Calculated properties

| compound | symmetry | functional | volume per atom [Å3/atom] | lab value |
|---|---|---|---|---|
| Hf2ZnHgO6 | #146 | PBE | 12.9 | - |
| SrPbHfTiO6 | #47 | MACE-MPA-0 (machine-learned potential) | 13.3 | - |
| B2NP | R3m | PET-OMAD-S (machine-learned potential) | 8.7 | - |
| Cd6TeS3Se2 | Cm | PBE+D3(BJ) | 28.2 | - |
| wurtzite GaAs | - | bond-order (force field) | 22.7 | GaAs (F-43m): volume = 22.59 Å³/atom (diffraction) |
| Mg2Zn2Sn3GeO12 | R3 | PBE | 11.4 | - |
| InAlO3 | #155 | vdW-DF-cx | 10.8 | - |
| NbMoV2S8 | Pmmm | PBE | 18.6 | - |
| MgCd2ZnTe4 | #8 | PBE | 34.1 | - |
| CaSO4 | #216 | PBEsol | 25.2 | CaSO4 (Cmcm): volume = 12.73 Å³/atom (diffraction) |
| LuZrPtAu3 | #8 | SevenNet-l3i5 (machine-learned potential) | 19.5 | - |
| HfSiO4 | I41md | PBEsol | 10.3 | HfSiO4 (I41/amd): volume = 10.73 Å³/atom (diffraction) |